Calculations on B4 Mn1 [#58] with r²SCAN yield an atomic volume of 7 A^3/atom. In experiments on B4 Mn1 (C2/m), the volume is 7.33 Å³/atom (diffraction).
With r²SCAN, we obtain for Ag1 As1 Ca2 Se1 [#187] a formation energy of -1.4 eV atom⁻¹.